PET-OMat-S+D3(BJ) (machine-learned potential) predicts that schuetteite (Hg3SO6) (P3_121, No. 152) has a volume of 15.1 Å³ per atom. In experiments on Hg3SO6 (P31), the volume is 14.37 Å³/atom (diffraction).

LAK gives Pb6SSe2Te3 (C2/m, No. 12) (remark: doubtful) a hole mass (harmonic mean over directions) of 0.153 m_e.

BLYP predicts that Ti2PtNiSi2 (Pmn2_1, No. 31) ((010) plane strained biaxially by +0.75%) has a volume of 15.0 Å³ per atom.

PBE predicts that Pb2HgS2Te (P3m1, No. 156) has a volume of 33.5 Å³ per atom.

SevenNet-l3i5 (machine-learned potential) predicts that CSi2O6 (C222, No. 21) (remark: without LO-TO splitting) has a top optical phonon of 1220 cm⁻¹.

GLLB-SC gives ordered Ge0.2Si0.8C (I-4, No. 82) a hole mass (harmonic mean over directions) of 0.496 m_e.

PBE gives CaCu2Si2 (I4/mmm, No. 139) (at 2 GPa) a density of states within about 0.2 eV of the Fermi level of 0.296 states/eV per atom.

PBE0@PBE gives an isolated sheet of Pt3TeS2Se3 (strained -2% along both in-plane axes) an electron affinity of 3.82 eV.

PBEsol gives MnP-type nickel germanide a volume of 13.1 Å³ per atom. When NiGe (Pnma) is measured, the volume is 13.40 Å³/atom (diffraction).

r2SCAN gives Al3P2As (P3m1, No. 156) a hole mass (harmonic mean over directions) of 0.335 m_e, a shear modulus (Hill average) of 49.30 GPa, a Young's modulus (Hill average) of 124.0 GPa, an elastic constant C11 of 160.4 GPa and an elastic constant C12 of 52.87 GPa.

r2SCAN gives a sheet of WMoS4 (+0.75% uniaxial strain in its plane, at right angles to a shortest lattice vector) an energy relative to the unstrained cell of 0.701 meV/atom and a uniaxial stress, positive in tension of 1.017 N/m.

PBE predicts that Fe5ZnO8 (F-43m, No. 216) has a density of states within about 0.4 eV of the Fermi level of 0.510 states/eV per atom, a spin polarisation near the Fermi level of -41.32 % and a largest spin moment on one atom of 3.811 μB.

r2SCAN predicts that Fe4Co5Ni (P4/mmm, No. 123) (ε_[100] = +1.5%, uniaxial) has a density of states within about 0.2 eV of the Fermi level of 0.512 states/eV per atom, a spin polarisation near the Fermi level of -46.40 %, a largest spin moment on one atom of 3.000 μB, an energy relative to the unstrained cell of 1.419 meV/atom and a uniaxial stress, positive in tension of 2.640 GPa.

PBEsol gives an isolated sheet of ScSb3Te6 (remark: doubtful) an ionization potential of 5.18 eV.

revPBE gives delta-tungsten mononitride a volume of 10.4 Å³ per atom. Experimentally, it has a volume of 10.23 Å³/atom (diffraction).

PBEsol gives thortveitite-type magnesium pyroarsenate ((010)-plane biaxial strain: +3%, cell clamped out of plane) an energy relative to the unstrained cell of 15.23 meV/atom and a mean in-plane stress, positive in tension of 6.346 GPa.

PBE predicts that ordered Sn0.125Si0.375Ge0.5 (Amm2, No. 38) ((001) plane strained biaxially by -3%) has a lattice constant a of 3.939 Å, a lattice constant b of 7.894 Å, a lattice constant c of 11.76 Å, a density of 4.484 g/cm³, a mean distance to the nearest neighbour of 2.422 Å and a shortest distance from Ge to its first shell of neighbours of 2.369 Å.

MACE-MPA-0 (machine-learned potential) predicts that Na3H6NbO7 (R3, No. 146) has a lowest optical phonon at the zone centre (negative if imaginary) of 112.7 cm⁻¹.

PBE gives CsRbMnH6 (F-43m) a net moment of 0.33 μB per atom.

rVV10 gives Zn2Pd3 (Fmmm, No. 69) a density of states within about 0.4 eV of the Fermi level of 0.301 states/eV per atom.

PBE predicts that ordered Ga0.5Al0.5Sb0.75As0.25 (R3m, No. 160) ((11-20) plane strained biaxially by +0.5%) has a strain normal to the (11-20) plane of -0.279 %.

PBEsol gives PbSrRu2O6 (Amm2, No. 38) a volume of 12.0 Å³ per atom.

SevenNet-0 (machine-learned potential) gives InGaAlAs3 (P3m1) an energy of formation of -0.34 eV per atom.

PBE gives BaCaFeH6 (F-43m, No. 216) a mean electron mass of 1.38 electron masses.

PBE+U predicts that RbNiSnO4 (Pnma, No. 62) has an energy of formation of -1.47 eV per atom.

SCAN gives ordered In0.5Al0.5P0.5As0.5 (Pmm2, No. 25) (at 0.5 GPa) a volume of 23.8 Å³ per atom.

PBEsol gives PbGe2SiO8 (Cmm2, No. 35) a density of 6.982 g/cm³, a mean distance to the nearest neighbour of 1.861 Å, a lattice constant a of 6.284 Å, a lattice constant b of 6.460 Å, a lattice constant c of 5.958 Å and a mean distance from the Pb site to its 6 nearest neighbours of 2.109 Å.

RPBE gives orthorhombic tridymite (silica) (C222_1, No. 20) ((100)-plane biaxial strain: +3%, cell clamped out of plane) a calculated smallest direct gap of 5.963 eV. Experimentally, unstrained SiO2 (P42/mnm) has an optical gap of 8.75 eV (single crystal, 290 K, optical absorption threshold).

RPBE predicts that an isolated sheet of GaS (gallium(II) sulfide) (strained +1.2% along both in-plane axes) has an ionization potential of 6.09 eV.

rSCAN predicts that SbBiO4 (Cmcm) has a calculated band gap of 2.33 eV.

PBE gives Ga2ScB3N6 (P3m1, No. 156) an energy of formation of -0.49 eV per atom.

rev-vdW-DF2 predicts that an isolated sheet of NbWTe3S has a work function of 5.05 eV.